DFT results

Crystal, Symmetry, System, Theory, Remark, Result, experiment
AlGa3SbAs3, Amm2, -, DFT-HSE06, -, electron effective mass m* 0.10 mₑ, -
Mg6GeO8, Fm-3m, "(001) biaxial strain, ε = -1.5%", PET-OMAD-S (machine-learned potential), -, strain energy Es 4.173 meV/atom; average in-plane stress (σxx + σyy)/2 (tensile > 0) -4.644 GPa, -
AuYSTe, R-3m, -, r2SCAN+D3(BJ), -, harmonic mean of the directional hole effective masses 0.638 mₑ, -
bismuth niobate, C2/c, -, r2SCAN+D3(BJ)-ATM, doubtful: it includes the strain energy of another functional's geometry, heat of formation -2.31 eV atom⁻¹, -
ScZn2GaAl intermetallic, Imm2, -, DFT-r2SCAN, -, volume per atom 16.9 Å^3/atom, -
Cd3Ba3SbAs2H3, R3, -, HSEsol, -, C13 23.90 GPa; C33 50.13 GPa; C44 33.89 GPa; Poisson's ratio νH in the Hill approximation 0.228; polycrystalline longitudinal elastic wave velocity vl 3.726 km/s; polycrystalline transverse sound velocity 2.212 km/s, -
SrPd2Ga, R-3m, -, DFT-PBEsol, -, bulk modulus B 63 GPa, -
MoNi intermetallic, Pmma, [001]–[100] shear strain: +6.75%, MVS, -, DOS near EF (about ±0.2 eV) 0.883 states/eV per atom; ⟨vF⟩ 3.301 10⁵ m/s, -
titanium zinc germanide Ti2ZnGe3, Amm2, "(100) biaxial strain, ε = +2%", DFT-r2SCAN, -, volume per atom 16.1 Å^3/atom, -
rubidium lutetium bromide Rb3LuBr6, R-3, -, DSH, -, calculated Eg 7.60 eV, -
Al2Ga3P2N3, R3m, -, DFT-PBEsol, without LO-TO splitting, highest-frequency Γ mode without LO–TO splitting 671 1/cm, -
AgHg2GaTe4, I-42m, +2.4% biaxial strain in the (001) plane, DFT-r2SCAN, doubtful: the gap is so narrow that the bands may be crossed or inverted, calculated Eg 0.06 eV, -
SrNaAt3, P63/mmc, under an applied pressure of 3 GPa, DFT-HSE06, -, calculated Eg 2.30 eV, -
lithium silver bismuth chloride Li2AgBiCl6, R3, -, DFT-PBEsol, -, static dielectric constant ε0 13.0, -
barium orthogermanate, Fddd, -, DFT-PBEsol, -, heat of formation -2.51 eV atom⁻¹, -
MnCo4InGa2 intermetallic, Pmmm, -, AM05, doubtful: it includes the strain energy of another functional's geometry, heat of formation -0.13 eV atom⁻¹, -
K3AgTe, P63/m, -, DFT-HSE06, doubtful, DOS near EF (about ±0.2 eV) 0.325 states/eV per atom, -
CrRh4 intermetallic, I4/m, uniaxial [100] strain of +1%, AM05+SOC, -, DOS near EF (about ±0.2 eV) 1.138 states/eV per atom; maximum site-projected spin moment 1.942 Bohr magnetons; largest orbital moment magnitude on any atom 0.017 Bohr magnetons, -
β-gallium oxide, -, uniaxial [100] strain of -0.8%, DFT-PBEsol, -, volume per atom 10.5 Å^3/atom, "unstrained Ga2O3 (C2/m): volume = 10.44 Å³/atom (273 K, diffraction)"
10H-SiC, P3m1, +1% uniaxial strain along [0001], PBE0-1/3, -, calculated lowest direct bandgap 5.501 eV, "unstrained SiC (cubic, F-43m): smallest direct gap = 6.0 eV (300 K)"
Mn3FeNi2, P4/mmm, -1.5% biaxial strain in the (110) plane, SevenNet-l3i5 (machine-learned potential), doubtful: it relaxed to a cell whose proportions differ from the given one's by over 8%, strain energy Es 7.094 meV/atom; average in-plane stress (σxx + σyy)/2 (tensile > 0) -6.657 GPa, -
indium aluminum nitride InAl4N5, R-3m, "(0001) biaxial strain, ε = -0.8%", DFT-r2SCAN, -, volume per atom 9.0 Å^3/atom, -
MnAl2S2Se2, P1, -, SevenNet-l3i5 (machine-learned potential), -, frequency of the lowest Γ-point optical mode (negative values denote imaginary frequencies) 85.76 1/cm, -
RuPdAl2 intermetallic, P4/mmm, -, PBEsol+DMFT, -, maximum PM-phase persistent d-shell moment 0.062 Bohr magnetons; maximum short-time (τ = 0) d-shell moment 1.362 Bohr magnetons; quasiparticle mass renormalization 1.065, -